Calculated properties

WC run on antifluorite lithium oxide, under biaxial strain of +2.4% in the (110) plane finished: volume = 9 Å³ per atom [measured: unstrained Li2O (Fm-3m): volume 8.23 Å³/atom (diffraction)]
PBEsol run on hexagonal CaNi5 [No. 191] finished: volume = 13 Å³ per atom
LDA run on orthorhombic BC2As [No. 25] finished: volume = 9 Å³ per atom
PBEsol run on orthorhombic GaAl2As3 [No. 44], -3.6% uniaxial deformation along [100] finished: volume = 23 Å³ per atom
PBE+D3(BJ) run on hexagonal ZrSeTe [No. 187] finished: volume = 27 Å³ per atom
PET-OMAD-S (machine-learned potential) run on monoclinic CuZr [No. 8], under biaxial strain of -2% in the (100) plane finished: volume = 17 Å³ per atom
r2SCAN run on Cd3MnTe4 [Pmm2] finished: volume = 34 Å³ per atom
PBEsol run on orthorhombic BaSrZr2O6 [No. 38], +1.2% uniaxial deformation along [001] finished: volume = 14 Å³ per atom